Computed values

PtNi3GeSi3 (Pm, monoclinic) by DFT (LDA) => volume 12.7 Å³/atom
rock salt tantalum mononitride by AM05 => volume 10.4 Å³/atom; vs measured: TaN (P6/mmm): volume 11.31 Å³/atom (diffraction)
Ti2TaCo6Al3 (Pmm2, orthorhombic), +0.5% biaxial strain in the (001) plane by DFT-PBEsol => volume 12.4 Å³/atom
BaCuGaP2 (I-4m2, tetragonal) by SevenNet-0 (machine-learned potential) => volume 21.0 Å³/atom
10H-silicon carbide (P3m1, trigonal) by DFT-PBEsol => volume 10.3 Å³/atom; vs measured: volume 10.34 Å³/atom (diffraction)
Na2SeO (P31m, trigonal) by MACE-MPA-0 (machine-learned potential) => volume 20.3 Å³/atom
In2AlAsSb2 (Imm2, orthorhombic), at 1.5 GPa by PET-OMAD-S (machine-learned potential) => volume 29.4 Å³/atom
PtPd2NiSi4 (Pm), +2.25% uniaxial strain along [010] by DFT-PBE => volume 14.5 Å³/atom
alpha-silicon nitride by MACE-MPA-0 (machine-learned potential) => volume 10.6 Å³/atom; vs measured: volume 10.49 Å³/atom (diffraction)
CsTlClBr (P4mm, tetragonal) by DFT (LDA) => volume 37.1 Å³/atom
trigonal tellurium, +1% biaxial strain in the (0001) plane by PET-OMat-S (machine-learned potential) => volume 35.5 Å³/atom; vs measured: unstrained Te (P3121): volume 33.99 Å³/atom (diffraction)
SrZn2Ge2 (I4/mmm, tetragonal) by DFT-r2SCAN => volume 20.3 Å³/atom
rock salt aluminium phosphide by DFT-PBE => volume 16.3 Å³/atom
CaScMn2O6 (Pmn2_1, orthorhombic) by PBE+U => volume 10.8 Å³/atom
rock salt yttrium monoselenide by DFT (LDA) => volume 22.4 Å³/atom; vs measured: volume 23.76 Å³/atom (diffraction)
CdMg3Se2Te2 (Pm, monoclinic) by DFT-PBEsol => volume 30.0 Å³/atom
LiCa2LaTi4O12 (I4/mmm), at 16 GPa by PET-OMat-S (machine-learned potential) => volume 10.9 Å³/atom
KMgScN2 (P-4m2), +2.4% uniaxial strain along [001] by DFT-r2SCAN => volume 19.6 Å³/atom
V3B4 (Immm), +1.6% biaxial strain in the (001) plane by DFT-r2SCAN => volume 8.7 Å³/atom; vs measured: unstrained V3B4 (Immm): volume 8.52 Å³/atom (diffraction)
Si5C3Ge2 (Imm2, orthorhombic), +3% biaxial strain in the (001) plane by PET-OMat-S (machine-learned potential) => volume 14.6 Å³/atom
SrMnCO2 (Pmmm, orthorhombic), +2% uniaxial strain along [100] by PET-OMat-S (machine-learned potential) => volume 12.7 Å³/atom
SrSn2Si2 (P-3m1) by DFT-PBEsol => volume 26.0 Å³/atom
Cd4ZnHgTe6 (Pm), +1.5% uniaxial strain along [010] by DFT-r2SCAN => volume 34.3 Å³/atom
cubic cesium lead tribromide by PBE+D3(BJ) => volume 42.3 Å³/atom; vs measured: volume 40.45 Å³/atom (diffraction)